Calculated properties

Within optB86b-vdW, InSn₂Br₅ [I4/mcm, tetragonal] is found to have a ΔE_f of -0.79 eV per atom. AcCl3 [P63/m] was studied in r2SCAN, where its V/N equals 29.4 A^3/atom. When it is measured, the volume is 28.74 Å³/atom (diffraction). Within r2SCAN+rVV10, CaCN₂ [R3̄m, rhombohedral] is found to have a V/N of 14.3 A^3/atom. Measurements on CaCN2 (R-3m) find a volume of 14.54 Å³/atom (diffraction). Within PET-OMAD, anharmonic (SCPH), static frequency at 300 K (on a structure that the potential relaxed and DFT didn't), K₃Bi [P6₃/mmc, hexagonal] (temperature: 300) is found to have a static frequency of the lowest Γ-point optical phonon at 300 K from SCPH with a machine-learned potential of 26 1/cm. Within r2SCAN, In₂Sn₂Te₅ [P3̄m1, trigonal] is found to have a hyperbolic bandwidth of 0.00 eV, a chroma C* of 4, a L* of 76, a red–green coordinate a* of -1, a b* of -4 and a plasma energy (minimum over polarisation directions) of 1.26 eV. BaSi₂ [P6/mmm, hexagonal] was studied in r2SCAN, for the best-conducting or the mean polarisation, where its lowest plasmon energy ħω_p (highest-conductivity or averaged polarization) equals 2.32 eV. Ta₃Au₇Cd₆ [P4/mmm, tetragonal] was studied in a sum over the Fermi surface (r2SCAN on LDA's structure, without spin-orbit coupling), where its resistivity–mean free path product along the least favorable axis equals 58.4 10⁻¹⁶ Ω m² and its current spin polarisation (positive for majority spin) equals 0.0 %. Within r2SCAN, NaLi2Sm2Tl4 [I4/mmm] is found to have a crystallographic density D_x of 8.59 g/cm3, an energy relative to competing phases of 54 meV/atom and a density of states at the Fermi energy of 0.48 per eV per atom. Mn3Ge2Te5 [P-3m1] was studied in HSE06, where its calculated band gap equals 0.69 eV. Within r2SCAN's bands fitted to HSE06's (with spin-orbit coupling), BeO [Pnnm] (temperature: 300, bands: hse06, carriers: holes, doping: 19) is found to have an E_CBM − E_VBM of the bands used (HSE06+SOC) of 9.40 eV. Within the Bethe-Salpeter equation (on r2SCAN's bands), K₂Ti₃O₇ [P2₁/m, monoclinic] (gap: G0W0) is found to have a lowest singlet exciton binding energy from the Bethe–Salpeter equation of 1.186 eV, an energy separation from S_1 to the first bright excitonic state of 308 meV, an energy of the first non-dark singlet exciton relative to the lowest singlet of 142 meV, a first bright exciton's total oscillator strength of 0.53 per nm³ and a polarization-maximized oscillator strength of the lowest bright excitonic transition of 1.6 per nm³. LiYAu₄ [F4̄3m, cubic] was studied in r2SCAN, where its magnetic moment per atom equals 0.00 Bohr magnetons per atom.